Crystal & Symmetry & System & Theory & Remark & Result & experiment \\
\hline
Sr2RuH6 & Fm-3m, #225 & (1 1 1)-oriented surface, d_slab = 13.0 Å & DFT-PBEsol & - & surface energy 0.5 J/m² & - \\
ScBi2S4Br & C2/m, #12 & point defect S_Bi (q = 0), 48 atoms per supercell & hybrid DFT (HSE06) & - & average displacement of first-nearest-neighbor atoms away from the defect site -0.057 Å; largest host-atom relaxation distance 0.297 Å & - \\
SnTe2 & P-3m1 & (0001) surface, 5.7 Å film & hybrid DFT (HSE06) & doubtful & EA 5.5 eV & - \\
sillimanite (Al2SiO5) & - & point defect Ni_Al (6-fold site), 1 in every 8 substituted & hybrid DFT (HSE06) & doubtful & calculated widest DOS gap near the Fermi level E_F 2.767 eV & undoped Al2SiO5 (Pnma): band gap 9.1 eV (single crystal, XPS valence edge plus core-level electron energy loss onset) \\
Li2O & Pnma & (010) surface, 6.2 Å film & HSE12s & - & calculated min. direct gap 3.938 eV & - \\
AgNCO & Cmcm, #63 & point defect Si_O, doped with 8.33% silicon & hybrid DFT (HSE06) & - & calculated E_LUMO − E_HOMO 0.886 eV; total spin moment per cell 2 Bohr magnetons; largest on-site spin moment 0.183 Bohr magnetons & - \\
SrRu2O6 & P-31m, #162 & point defect Cl_O, 1 in every 18 substituted & SevenNet-l3i5+D3(BJ) (machine-learned potential) & doubtful: the cells may differ in a second way, such as a distortion that only some of them made, so their differences needn't come from the stated change & energy of substitution 0.8 eV & - \\
SnZnSeTe & - & 2D sheet & hybrid DFT (HSE06) & doubtful & EA 4.3 eV & - \\
MgVO3 & Cmcm & Mo substituting for Mg, 25% Mo & hybrid DFT (HSE06) & - & calculated E_LUMO − E_HOMO 1.548 eV; total spin moment per cell 6 Bohr magnetons; largest on-site spin moment 1.527 Bohr magnetons & - \\
thallium gallium diselenide & I4/mcm, #140 & (1 0 0)-oriented surface, d_slab = 11.9 Å & DFT (r2SCAN) & - & ionization energy 6.0 eV & - \\
NiAgCu2In2 & P3m1, #156 & (11-20)-oriented surface, d_slab = 4.4 Å & PET-OMat-S (machine-learned potential) & - & surface energy 0.8 J/m² & - \\
ordered In0.25Ga0.75N & I-42m, #121 & - & hybrid DFT (HSE06) & - & lattice parameter along the a axis 4.625 Å; c 9.197 Å; crystallographic density D_x 6.416 g cm⁻³; average nearest-neighbor distance 1.975 Å; shortest interatomic distance 1.949 Å & - \\
Ca2CoSi2O7 & P-421m & Al substituting for Co, 1 in 4 & DFT-PBEsol & doubtful & calculated widest DOS gap near the Fermi level E_F 0.721 eV & - \\
ScHf2Zr4 & R-3m, #166 & (11-20)-oriented surface, d_slab = 6.4 Å & hybrid DFT (HSE06) & - & calculated energy band gap 0.0 eV & - \\
Sc8CdAg3 & C2/m, #12 & - & DFT (LDA) & - & DOS near E_F (about ±0.4 eV) 1.506 states/eV per atom & - \\
Ta3Bi2S6 & P63/mcm, #193 & point defect O_i (q = 0), 44 atoms per supercell & DFT-PBEsol & - & DOS near E_F (about ±0.4 eV) 0.363 states/eV per atom & - \\